Calculated properties

NaYIn2I6 [R3, no. 146] was studied in HSE06, where its cell volume per atom equals 44 A^3/atom.
Within PBEsol+SOC, Zn2GeVAs4 [I-42m, no. 121] (remark: not the ground state) is found to have a DOS near EF (about ±0.2 eV) of 0.255 states/eV per atom, a maximum site-projected spin moment of 1.090 μB and a maximum absolute local orbital moment of 0.016 μB.
Within PET-OMAD-S (machine-learned potential), CuZnHgBSe4 [I-4, no. 82] (+0.5% uniaxial strain along [100]) is found to have a cell volume per atom of 20 A^3/atom.
MnAu2Sn [Fm-3m, no. 225] (+1.5% uniaxial strain along [111]) was studied in PBEsol, where its M_orb for the most magnetic atomic species equals -0.006 μB, its E(ε) − E(0) equals 0.791 meV/atom and its uniaxial tensile stress (negative in compression) equals 0.989 GPa.
Within TM, Ta6FeSb2 [P-62m] is found to have a DOS near EF (about ±0.2 eV) of 0.582 states/eV per atom.
Within HSE06, Cs2NaBi [P63/mmc] is found to have a D_calc of 4.247 g/cm^3, a mean nearest-neighbour (NN) spacing of 3.701 angstrom, an a-axis length of 5.911 angstrom, a c lattice constant of 12.86 angstrom and a mean Cs-site bond distance (CN = 11) of 4.071 angstrom.
Hf6Co4Cu5Au [Amm2] was studied in r2SCAN+rVV10, where its cell volume per atom equals 15 A^3/atom.
RTP (RbTiPO5) was studied in PBEsol, where its a-axis length equals 12.96 angstrom, its unit-cell parameter b equals 6.505 angstrom, its c lattice constant equals 10.57 angstrom, its D_calc equals 3.644 g/cm^3, its mean nearest-neighbour (NN) spacing equals 1.760 angstrom and its minimum first-shell distance around P equals 1.534 angstrom. As measured, it has a = 12.995, b = 6.518, c = 10.582 Å (diffraction, on the paper's own axes) and a density of 3.64 g/cm³ (KTP type).
Within r2SCAN, calcite-type iron borate (+2% uniaxial strain along [0001], other dimensions held) is found to have a mean nearest-neighbour (NN) spacing of 1.513 angstrom, a minimum first-shell distance around Fe of 2.039 angstrom and a longest Fe bond length in the first coordination shell of 2.039 angstrom.
HfZr4Hg [P4/mmm] was studied in PBEsol, where its single-crystal elastic constant C33 equals 146.7 GPa, its single-crystal elastic constant C44 equals 47.79 GPa, its Hill-averaged Poisson ratio equals 0.341, its longitudinal sound velocity vl (polycrystalline) equals 4.026 km s⁻¹, its transverse wave speed cT in a polycrystalline solid equals 1.980 km s⁻¹ and its Debye temperature (elastic) equals 237.5 K.
Within r2SCAN, Mo3SSe5 [Cm] (remark: doubtful) is found to have an effective mass of electrons of 0.63 m₀.
GdFe6Ge6 [Cmcm, no. 63] was studied in PBE+U, where its E_form equals -0.3 eV atom⁻¹.
Within MS-PBEl, orthorhombic vanadium pentoxide [Pmmn, no. 59] is found to have a calculated band gap Eg of 2.0 eV. In experiments on V2O5 (Pmmn), the optical gap is 2.2 eV (orthorhombic, single crystal, optical absorption edge).
β-cristobalite-type germanium dioxide [I-42d, no. 122] was studied in PBEsol, where its cell volume per atom equals 16 A^3/atom. In the lab, GeO2 (P42/mnm) shows a volume of 9.26 Å³/atom (diffraction).
Within PBEsol, Ni3AuSn2 [P63/mmc] (remark: doubtful) is found to have a DOS near EF (about ±0.4 eV) of 0.524 states/eV per atom.
Within r2SCAN+D3(BJ), C42H24N16O2 [P-1] is found to have a cell volume per atom of 10 A^3/atom. Experiment gives it a volume of 10.69 Å³/atom (200 K, diffraction).